DD-RSH-CAM run on Bi2STeI2 [P3m1] finished: calculated smallest direct gap = 1.841 eV
HSE06 run on CrK2O2 [P-3m1, No. 164] finished: magnetic moment = 0.60 μ_B/atom
r²SCAN run on O8Sn3Zr [Pmmm, No. 47] finished: incompressibility = 208 GPa
HSE06 run on AlPd3Zn2 [Cmmm, No. 65], lattice fixed to that of Cu3Zn2Al finished: lowest zone-center optical phonon frequency (negative if imaginary) = 41.79 cm^-1
HSE06 run on Ca6In3NiPd2 [Cmmm, No. 65] finished: calculated Eg = 0.00 eV
HSE06 run on AlGa2PSb2 [P3m1, No. 156] finished: lowest zone-center optical phonon frequency (negative if imaginary) = 47.98 cm^-1
PET-OMat-S (machine-learned potential) run on MgSnZn [F-43m, No. 216] finished: isotropic aggregate VP = 3.409 km/s, polycrystalline transverse sound velocity = 1.643 km/s, Debye temperature from elastic constants = 194.8 K
PBEsol run on D022 Pt3V [I4/mmm, No. 139], +0.75% [110] uniaxial strain finished: magnetic moment = 0.11 μ_B/atom [experimental value: unstrained Pt3V (I4/mmm): saturation moment per atom = 0.025 μB (4.2 K, high-field magnetization to 150 kOe)]